Computed values

vdW-DF2 gives NaAsSe2 (Pbca) a calculated band-gap energy of 1.0 eV. In experiments on NaAsSe2 (Pc), the optical gap is 1.87 eV (roughly, from a Tauc plot that assumes a direct gap, at room temperature, by diffuse reflectance, on a powder). optB88-vdW gives corundum-type Ti2O3 (#167) a calculated band-gap energy of 0.0 eV. As measured, it has a band gap of 0.1 eV.